Calculated properties

formula, symmetry, case, functional, result, experiment
MgZn3Se3Te, P3m1, -, GGA-PBEsol, lattice parameter a 4.113 angstrom; unit-cell parameter c 13.50 angstrom; ρ 4.913 g cm⁻³; mean nearest-neighbor separation 2.484 angstrom, -
trigonal Cl6Mg2Pb, P-31m, -, HSE, lattice parameter a 6.495 angstrom; unit-cell parameter c 6.253 angstrom; ρ 3.405 g cm⁻³; mean nearest-neighbor separation 2.551 angstrom; distance from magnesium to the closest atom in its first coordination shell 2.504 angstrom; longest Mg–neighbour distance in the first coordination sphere 2.504 angstrom, -
monoclinic Bi2S3Sb2Te3, P2/m, -, r2SCAN+D3(BJ), lattice parameter a 7.044 angstrom; b 4.143 angstrom; unit-cell parameter c 10.30 angstrom; ρ 6.360 g cm⁻³; mean nearest-neighbor separation 2.777 angstrom; β (conventional cell) 97.78 degrees, -
Sc5Ag4Al, P4/mmm, -, r²SCAN, lattice parameter a 3.408 angstrom; unit-cell parameter c 17.08 angstrom; ρ 5.718 g cm⁻³; mean nearest-neighbor separation 2.941 angstrom, -
RaPtCl6, R-3m, -, HSE, lattice parameter a 9.702 angstrom; unit-cell parameter c 8.148 angstrom; ρ 4.754 g cm⁻³; mean nearest-neighbor separation 2.440 angstrom; distance from platinum to the closest atom in its first coordination shell 2.319 angstrom; longest Pt–neighbour distance in the first coordination sphere 2.319 angstrom, -
trigonal Al2As5In4N, P3m1, (0001)-plane biaxial strain: -1%, r²SCAN, lattice parameter a 4.046 angstrom; unit-cell parameter c 20.19 angstrom; ρ 5.231 g cm⁻³; mean nearest-neighbor separation 2.400 angstrom; distance from indium to the closest atom in its first coordination shell 2.397 angstrom; longest In–neighbour distance in the first coordination sphere 2.643 angstrom, -
KFeO3, R-3, -, GGA-PBEsol, lattice parameter a 5.037 angstrom; unit-cell parameter c 17.70 angstrom; ρ 3.663 g cm⁻³; mean nearest-neighbor separation 1.973 angstrom, -
MnAl12, Im-3, -, r²SCAN, lattice parameter a 7.406 angstrom; ρ 3.096 g cm⁻³; mean nearest-neighbor separation 2.641 angstrom, a = 7.5 Å (1/0 cubic approximant)
SrMg3PbN4, P1, Cm order with 46% unlike pairs, HSE, lattice parameter a 12.14 angstrom; b 3.486 angstrom; unit-cell parameter c 8.597 angstrom; ρ 5.371 g cm⁻³; mean nearest-neighbor separation 2.143 angstrom, -
monoclinic AsCdPSn, C2, "C2 chemical order, 67% hetero-pairs", r²SCAN, lattice parameter a 8.390 angstrom; b 12.21 angstrom; unit-cell parameter c 5.936 angstrom; ρ 5.209 g cm⁻³; mean nearest-neighbor separation 2.572 angstrom, -
CaSnC2O6, R-3, -, HSE, lattice parameter a 5.110 angstrom; unit-cell parameter c 17.71 angstrom; ρ 3.468 g cm⁻³; mean nearest-neighbor separation 1.518 angstrom; distance from oxygen to the closest atom in its first coordination shell 1.286 angstrom; longest O–neighbour distance in the first coordination sphere 1.286 angstrom, -
α-PbO2-type SnO2, Pbcn, -, r²SCAN, lattice parameter a 4.739 angstrom; b 5.753 angstrom; unit-cell parameter c 5.248 angstrom; ρ 6.996 g cm⁻³; mean nearest-neighbor separation 2.038 angstrom; distance from tin to the closest atom in its first coordination shell 2.038 angstrom, "a = 4.714, b = 5.727, c = 5.214 Å (powder, X-ray diffraction, on the paper's own axes); SnO2 (P42/mnm): density 6.99 g/cm³"